DFT results

CTe2 (Pbcn)
functional: rVV10
remark: doubtful
hole effective mass (harmonic mean over directions): 0.304 m₀

Zn2Sn4Se5Te (P3m1), lattice fixed to that of Hg4Zn2Se5Te
functional: DFT-PBEsol
density of states within about 0.4 eV of the Fermi energy: 0.280 states/eV per atom

ZnTe (P6422)
functional: WC
volume: 25.8 A^3/atom
measured: ZnTe (F-43m): volume = 28.22 Å³/atom (diffraction)

CoFeMoGe (F-43m)
functional: r2SCAN+rVV10
volume: 12.4 A^3/atom